DFT results

Cu$_2$LaBaGe$_2$ (P4mm) / PBEsol / in-plane ρ$_0$ × λ (⊥ c): 19.52 10⁻¹⁶ Ω m² / product of resistivity and electron mean free path along the c direction: 169.5 10⁻¹⁶ Ω m² / Poisson's ratio ν$_H$ in the Hill approximation: 0.248 / polycrystalline P-wave velocity: 3.413 km/s / shear sound speed (polycrystalline): 1.975 km/s / Θ$_D$ (elastic): 230.9 K
c-boron monoarsenide, -2% [001] uniaxial strain / GFN1-xTB (tight binding) / atomic volume: 12.9 Å³ per atom; vs experiment: unstrained BAs (F-43m): volume 13.63 Å³/atom (diffraction)
Cu2ZrBi2 (P-3m1) / PBEsol / density of electronic states g(E) within roughly 0.2 eV on either side of the Fermi level: 0.406 states/eV per atom / G$_H$: 15.66 GPa / aggregate Young's modulus Y (VRH): 42.22 GPa / elastic stiffness constant C$_{11}$: 113.5 GPa / elastic stiffness constant C$_{12}$: 59.64 GPa / elastic stiffness constant C$_{13}$: 19.82 GPa
In2Ga2PAs3 (P3m1) / HSE06 / computed energy gap: 0.49 eV
GaIn$_3$P$_3$As (Pm), external pressure of 2 GPa / HSE06 / computed energy gap: 1.36 eV
AgZnZr$_6$ (Pm$\bar{3}$) / HSE06 / heat of formation: -0.03 eV/atom
SnPdY (P$\bar{6}$2m), lattice fixed to that of LaPdSn / PBEsol+U / density of electronic states g(E) within roughly 0.2 eV on either side of the Fermi level: 0.430 states/eV per atom
Ba3Tl2O6 (I4/mmm) / r2SCAN / atomic volume: 18.4 Å³ per atom
ZnEu (P4/mmm) / HISS / atomic volume: 28.4 Å³ per atom; vs experiment: ZnEu (Pm-3m): volume 27.61 Å³/atom (diffraction)
GaCu$_2$Pt$_2$Ni (P2/m) / BEEF-vdW / atomic volume: 13.6 Å³ per atom
Sc$_2$LaNO$_2$ (P$\bar{3}$m1) / r2SCAN / atomic volume: 12.9 Å³ per atom
Ti$_2$N (dititanium nitride) (P$\bar{3}$1m) / HSE06 / computed energy gap: 0.00 eV